First-principles data

With optPBE-vdW, we obtain for Ag2Al2Se3S (C2) a volume of 24.5 Å³ per atom. Calculations on Ta2BP (P63/mmc) with OFR2 yield a volume of 13.9 Å³ per atom. With CHGNet 0.3.0 (machine-learned potential), we obtain for zinc-blende InP (F-43m) (-2% biaxial strain in the (110) plane) a volume of 26.2 Å³ per atom. In the lab, unstrained InP (F-43m) shows a volume of 25.41 Å³/atom (diffraction). Calculations on RbPBr6 (C2/m) with hybrid DFT (HSE06) yield a volume of 37.5 Å³ per atom. Calculations on monoclinic PbHg<sub>2</sub>S<sub>3</sub> (Cc, No. 9) with DFT (r2SCAN) yield a volume of 27.5 Å³ per atom. Calculations on 4H-SiC (P63mc) (-1.2% biaxial strain in the (0001) plane) with GFN1-xTB (tight binding) yield a volume of 11.1 Å³ per atom. In the lab, unstrained SiC (51-layer polytype, R3m) shows a volume of 10.34 Å³/atom (diffraction). Calculations on cubic Li<sub>2</sub>PtGa (F-43m, No. 216) with DFT (r2SCAN) yield a volume of 13.6 Å³ per atom. In the lab, it shows a volume of 13.97 Å³/atom (diffraction). With DFT (r2SCAN), we obtain for orthorhombic PdCdAu<sub>2</sub> (F222, No. 22) a volume of 17.2 Å³ per atom. Calculations on ScGaN2 (Pmn21) with PET-OMAD-S (machine-learned potential) yield a volume of 12.7 Å³ per atom. With hybrid DFT (HSE06), we obtain for Sc2Co3Ga (R-3m) (+0.5% uniaxial strain along [1-100]) a volume of 13.9 Å³ per atom. With DFT (r2SCAN), we obtain for cubic Mn<sub>2</sub>CoGe (F-43m, No. 216) (-1.5% uniaxial strain along [001]) a volume of 13.2 Å³ per atom. With DFT (r2SCAN), we obtain for orthorhombic ScGe (Pnma, No. 62) a volume of 19.0 Å³ per atom. With LAK, we obtain for ScInAlN3 (P3m1) a volume of 11.0 Å³ per atom. Calculations on monoclinic SbNO (Cc, No. 9) with DFT (r2SCAN) yield a volume of 20.2 Å³ per atom. Calculations on Be2F3I (Cm) with DFT (LDA) yield a volume of 17.4 Å³ per atom. Calculations on Fe1 Ni2 Ru1 Y4 (I4/mmm) with DFT-PBEsol yield a volume of 18.4 Å³ per atom.